Task: estimate the DFT-LDA result for Br3Cd2Cl3Cs2 (space group P-6m2, no. 187) (remark: doubtful: it includes the strain energy of another functional's geometry).
Answer: E_f -1.8 eV per atom

Task: estimate the GGA-PBE result for Al3Pt2 (space group P63/mmc, no. 194).
Answer: E_f -0.8 eV per atom
In experiments on Al3Pt2 (P-3m1), the formation enthalpy is -475 kJ/mol (quoted from the de Boer and Pretorius compilations).

Task: estimate the MACE-MPA-0 (machine-learned potential) result for Ba2NbO6Pb (space group P4/mmm, no. 123).
Answer: E_f -2.4 eV per atom

Task: estimate the PET-MAD-S 1.6 (machine-learned potential) result for TiTaSi4 (space group F222).
Answer: E_f -0.5 eV per atom

Task: estimate the LAK result for GeSi (space group P63/mmc, no. 194) (remark: doubtful: it includes the strain energy of another functional's geometry).
Answer: E_f 0.6 eV per atom

Q: What does GGA-PBE give for δ3-molybdenum mononitride?
A: The E_f is -0.6 eV per atom.
In the lab, MoN (phase not stated) shows a formation enthalpy of -70 kJ/mol.

Task: estimate the MACE-MPA-0 (machine-learned potential) result for InMg5 (space group R32, no. 155).
Answer: E_f 0.0 eV per atom

Task: estimate the PET-MAD-S 1.6+D3(BJ) (machine-learned potential) result for ScInAlN3 (space group Cm) (Cm order with 29% unlike pairs).
Answer: E_f -1.3 eV per atom